DFT results

[r²SCAN] K2P2O5F2 in C2/c, No. 15: volume per atom = 15.6 Å3/atom [lab value: volume 15.64 Å³/atom (diffraction)]